Benchmark for C6H4N10S2Zn (C2/c)

Volume: calculated: r2SCAN+rVV10 12.51 Å³/atom | expt.: 13.01 Å³/atom (173 K, diffraction)